LaS2 (Pnma), (100) surface, 8.0 Å film by r2SCAN+D3(BJ)-ATM (remark: doubtful: the cells may differ in a second way, such as a distortion that only some of them made, so their differences needn't come from the stated change) → theoretical Eg^dir 1.970 eV
MgCd₅Te₆(010) slab (Cm), film 6.9 angstroms in thickness by hybrid DFT (HSE06) → theoretical Eg^dir 2.439 eV
CsHg₂GaTe₄(001) slab (I222), film 14.1 angstroms in thickness by HSEsol → theoretical Eg^dir 2.187 eV
BeZnS₂(100) slab (Pna2₁), film 6.2 angstroms in thickness by r2SCAN+D3(BJ) → theoretical Eg^dir 3.755 eV
CsZnBr₃(001) slab (C2/m), film 11.6 angstroms in thickness by GAM → theoretical Eg^dir 3.885 eV
Rb₃Na₂AuSb₂(11-20) slab (R-3m), film 11.5 angstroms in thickness by hybrid DFT (HSE06) → theoretical Eg^dir 1.004 eV
In₂TeMoO₈(010) slab (Cmmm), film 10.4 angstroms in thickness by r2SCAN+D3(BJ)-ATM (remark: doubtful: the cell's symmetry or starting geometry may have kept it from a lower structure) → theoretical Eg^dir 0.354 eV
Lu₂ZrO₅ (Cmcm) by rev-vdW-DF2 → theoretical Eg^dir 4.162 eV
Cd₂STe (Pmc2₁) by hybrid DFT (HSE06) → theoretical Eg^dir 1.490 eV
Hg2SnSiAs4 (I-4), (100) surface, 9.0 Å film by HISS → theoretical Eg^dir 1.276 eV
IrAsTe (P21/c), (010) surface, 12.3 Å film by hybrid DFT (HSE06) → theoretical Eg^dir 0.614 eV
Cs₂BaSn₂S₄ (C2/m) by hybrid DFT (HSE06) → theoretical Eg^dir 1.541 eV
BaPtTe(11-20) slab (P6₃/mmc), film 9.2 angstroms in thickness by HSE12 → theoretical Eg^dir 0.493 eV
CdBiS₂Cl(010) slab (C2/m), film 7.9 angstroms in thickness by r2SCAN+D3(BJ) → theoretical Eg^dir 2.416 eV
CuBiS₂(010) slab (Fdd2), film 9.7 angstroms in thickness by HSEsol (remark: doubtful: the cells may differ in a second way, such as a distortion that only some of them made, so their differences needn't come from the stated change) → theoretical Eg^dir 1.947 eV [experimental value: bulk CuBiS2 (Pnma): band gap 1.65 eV]
BaCaAsF(100) slab (P4/nmm), film 9.4 angstroms in thickness by DFT-PBEsol → theoretical Eg^dir 1.134 eV
Zn₃SSe₂(100) slab (I-4m2), film 7.8 angstroms in thickness by HISS+SOC → theoretical Eg^dir 3.430 eV
CaO₃, (010) film, ≈9 Å thick, O → Se substitution at the outermost O sites by HSE12s → theoretical Eg^dir 3.118 eV
Ge₂SeTe(010) slab (Cm), film 6.1 angstroms in thickness by DFT (r2SCAN) → theoretical Eg^dir 1.063 eV
CdSnSCl2 (Cmcm), sheet, 2 layers by hybrid DFT (HSE06) → theoretical Eg^dir 3.525 eV, hole conductivity effective mass (directional harmonic mean) 2.820 mₑ
dibismuth triselenide (Bi₂Se₃) (P2₁/m), (100) surface plane, film 14.4 angstroms in thickness by hybrid DFT (HSE06) → theoretical Eg^dir 1.729 eV [experimental value: bulk Bi2Se3 (trigonal layered, R-3m): band gap 0.2 eV (optical measurement)]
MgIn₂Po₄(101) slab (I-42m), film 17.1 angstroms in thickness by HISS → theoretical Eg^dir 1.095 eV
HgZn2S3 (P3m1) by hybrid DFT (HSE06) → theoretical Eg^dir 1.710 eV
Janus SnSSe, sheet, 5 layers thick by HSE06@PBE → theoretical Eg^dir 1.325 eV
lanthanum orthovanadate (LaVO₄) (I4₁/a) by hybrid DFT (HSE06) → theoretical Eg^dir 4.932 eV
Sc₂AsSb(11-20) slab (R-3m), film 3.9 angstroms in thickness by hybrid DFT (HSE06) → theoretical Eg^dir 1.568 eV
CsPbCl₂Br(101) slab (P4/mbm), film 9.4 angstroms in thickness by r2SCAN+D3(BJ) → theoretical Eg^dir 3.615 eV [experimental value: bulk CsPbCl2Br (alloy, Pnma): band gap 2.88 eV]
Hf₂Zr₃S₇Se₃ (Cm), sheet, 2 layers thick by HSE06+D3 → theoretical Eg^dir 1.587 eV
Sr₂AsI(11-20) slab (R-3m), film 9.1 angstroms in thickness by EV93 → theoretical Eg^dir 1.111 eV
BaCuSeF(100) slab (P4/nmm), film 8.3 angstroms in thickness by hybrid DFT (HSE06) → theoretical Eg^dir 2.547 eV [experimental value: BaCuSeF (P4/nmm): band gap 3.0 eV (298 K, bulk sample, undoped)]
InGeI₃(110) slab (Cmcm), film 4.1 angstroms in thickness by hybrid DFT (HSE06) (remark: doubtful: the cell's symmetry or starting geometry may have kept it from a lower structure) → theoretical Eg^dir 1.778 eV
CsPbAs (R3m), (010) surface, 15.3 Å film by hybrid DFT (HSE06) → theoretical Eg^dir 1.016 eV